Simulation summary

- ordered Cd0.5Hg0.5Te [P-6m2], started as Amm2: PET-MAD-S 1.6 (machine-learned potential) volume 35 Å³/atom
- Ag3Cl4F2Sc [I4/mmm]: r²SCAN volume 28 Å³/atom
- ZrSeTe [P3m1]: PBE+D3(BJ) volume 26 Å³/atom
- CdMnS2 [C2/m], +1% biaxial strain in the (001) plane: PBE volume 19 Å³/atom
- O10Ta3V [Pm], -0.8% biaxial strain in the (001) plane: SevenNet-l3i5 (machine-learned potential) volume 14 Å³/atom
- cobalt aluminide (CoAl) [P213]: LDA volume 11 Å³/atom
- aktashite (As4Cu6Hg3S12), +1% uniaxial strain along [0001]: PBE volume 21 Å³/atom; vs experiment: unstrained As4Cu6Hg3S12 (R3): volume 20.31 Å³/atom (diffraction)
- NbTi5 [Pmmm]: optB88-vdW volume 17 Å³/atom
- CoFeMnNi [Pmmm]: PBEsol volume 11 Å³/atom
- tetragonal LaC2 [I4/mmm], at 2 GPa: PBE volume 17 Å³/atom; vs experiment: LaC2 (I4/mmm) at ambient pressure: volume 16.95 Å³/atom (diffraction)
- GeSnSe2Te [R3m]: rVV10 volume 28 Å³/atom
- Si4TiW [Amm2], +2% uniaxial strain along [100]: PET-MAD-S 1.6 (machine-learned potential) volume 14 Å³/atom
- BaGeMoO6 [P312]: PET-MAD-S 1.6 (machine-learned potential) volume 14 Å³/atom
- δ′-niobium nitride: PBE volume 11 Å³/atom; vs experiment: volume 10.55 Å³/atom (diffraction)
- AlLa2O6Ru [P4/mmm], at 16 GPa: MACE-MPA-0 (machine-learned potential) volume 11 Å³/atom
- Lu [P63/mmc]: WC volume 27 Å³/atom; vs experiment: volume 29.50 Å³/atom (diffraction)